Within r²SCAN+rVV10, LiAlC (lithium aluminum carbide) (P6₃mc) is found to have a ΔEf of -0.07 eV/atom.
When NaMgF3 (Pnma) is measured, the formation enthalpy is -1716 kJ/mol, or -3.557 eV/atom (298 K). Within r2SCAN, NaMgF₃ (sodium magnesium fluoride) (P4/mbm) is found to have a ΔEf of -3.49 eV/atom.
Chevrel-type Mo₆NaS₈ was studied in r2SCAN, where its ΔEf equals -0.89 eV/atom.
PdFeOCl₃ (C2/m) was studied in r²SCAN+U+rVV10, where its ΔEf equals -0.95 eV/atom.
N₂H₈RuCl₆ (I4/mmm) was studied in r²SCAN+rVV10, where its ΔEf equals -0.76 eV/atom.
GeSi₂O₆ (P4₃2₁2) was studied in r2SCAN, where its ΔEf equals -2.58 eV/atom.
Within PBE, DyPt2Sn (P63/mmc) is found to have a ΔEf of -1.00 eV/atom.
CoSr₂SbO₆ (P4/m) was studied in r2SCAN, where its ΔEf equals -2.21 eV/atom.